Simulation summary

According to PBEsol, Nb3Pd2 (I4/mmm) has a cell volume per atom of 16 Å³ per atom.
At the PET-MAD-S 1.6 (machine-learned potential) level, Mg2Zr5ScRu4 (I4/mmm) shows a cell volume per atom of 19 Å³ per atom.
At the r2SCAN level, WTi3Mo2C6 (C2/m) shows a cell volume per atom of 10 Å³ per atom.
At the PET-OMAD-S+D3(BJ) (machine-learned potential) level, Ti3N4 (Pnma) shows a cell volume per atom of 10 Å³ per atom.
At the PBEsol level, La5YIn6 (Immm) shows a cell volume per atom of 29 Å³ per atom.
At the PBEsol level, LaLuAl2O6 (P4/mmm) shows a cell volume per atom of 10 Å³ per atom.
At the r2SCAN level, Ta2WSi2 (P4/mbm) shows a cell volume per atom of 15 Å³ per atom.
At the r2SCAN+D3(BJ) level, ZrWMoS6 (Cm) shows a cell volume per atom of 19 Å³ per atom.
According to SevenNet-l3i5 (machine-learned potential), PdCoGe (P4/nmm) has a cell volume per atom of 14 Å³ per atom.
At the HSE06 level, Ba2SrCaP2O (Immm) shows a cell volume per atom of 27 Å³ per atom.
At the vdW-DF3-opt1 level, ZrTi2MoGe8 (C222) shows a cell volume per atom of 16 Å³ per atom.
At the B3PW91 level, KInTe2 (I4/mcm) shows a cell volume per atom of 36 Å³ per atom. Measurements on it find a volume of 33.53 Å³/atom (diffraction).
According to r2SCAN, V2O3 (C2/m) has a cell volume per atom of 10 Å³ per atom. As measured, V2O3 (R-3c) has a volume of 9.88 Å³/atom (diffraction).
According to PBEsol, LaHfAs2 (R-3m) has a cell volume per atom of 23 Å³ per atom.
At the r2SCAN level, Y5N (R-3m) shows a cell volume per atom of 27 Å³ per atom.
At the HSE06 level, Sr5CaSeTe5 (Cm) shows a cell volume per atom of 36 Å³ per atom.
At the LDA level, CoSiGe (F-43m) shows a cell volume per atom of 13 Å³ per atom.
At the r2SCAN level, ZrIrSb (P-42m) shows a cell volume per atom of 22 Å³ per atom.
According to PBEsol, CdZnSi2As4 (I-4) has a cell volume per atom of 23 Å³ per atom.
At the PBEsol level, NaCa3Ta4N8 (R-3m) shows a cell volume per atom of 12 Å³ per atom.
According to PET-MAD-S 1.6 (machine-learned potential), Fr3K2AgSbP (R3m) has a cell volume per atom of 39 Å³ per atom.
At the PET-OMat-S (machine-learned potential) level, Fe2Ni (Cmcm) shows a cell volume per atom of 11 Å³ per atom.
At the HISS level, Na3CrSiCO7 (P21/m) shows a cell volume per atom of 11 Å³ per atom.
At the r2SCAN level, La4PS3 (I4/mmm) shows a cell volume per atom of 26 Å³ per atom.